First-principles data

hafnium trisulfide in P21/m, +4.5% [010] uniaxial strain by HSE06+D3 => lattice constant a 5.036 Å, lattice constant b 3.738 Å, lattice constant c 9.001 Å, density 5.422 g/cm³, mean distance to the nearest neighbour 2.326 Å, shortest distance from Hf to its first shell of neighbours 2.600 Å [experiment: HfS3 (monoclinic ZrSe3-type, P21/m): a = 5.114, b = 3.608, c = 8.974 Å (powder XRD, on the paper's own axes); unstrained HfS3 (P21/m): density = 5.7 g/cm³]
Na3TaSe4 in I-42m, under an applied pressure of 1.5 GPa by r²SCAN => lattice constant a 6.349 Å, lattice constant c 11.98 Å, density 3.891 g/cm³, mean distance to the nearest neighbour 2.549 Å, shortest distance from Na to its first shell of neighbours 2.794 Å, longest distance from Na to its first shell of neighbours 2.862 Å
In2BP3 in I-4m2 by r²SCAN => lattice constant a 3.771 Å, lattice constant c 17.22 Å, density 4.523 g/cm³, mean distance to the nearest neighbour 2.317 Å, shortest distance from P to its first shell of neighbours 2.151 Å, longest distance from P to its first shell of neighbours 2.483 Å
cubic perovskite SRO by r²SCAN => lattice constant a 3.938 Å, density 6.434 g/cm³, mean distance to the nearest neighbour 2.132 Å, mean distance from Ru to its 6 nearest neighbours 1.969 Å [experiment: SrRuO3 (orthorhombic, Pnma): density = 6.484 g/cm³]